First-principles data

Crystal, Symmetry, System, Functional, Result, experiment
CsPbBr2Cl, P4/mmm, -1% biaxial strain in the (110) plane, GW (G0W0 from PBE), theoretical min. direct gap 2.174 eV, "unstrained CsPbBr2Cl (alloy, Pnma): band gap = 2.59 eV"
CdSiN2, No. 160, in the unit cell of ZnSiN2, PBE+D3(BJ), theoretical bandgap energy 0.21 eV, -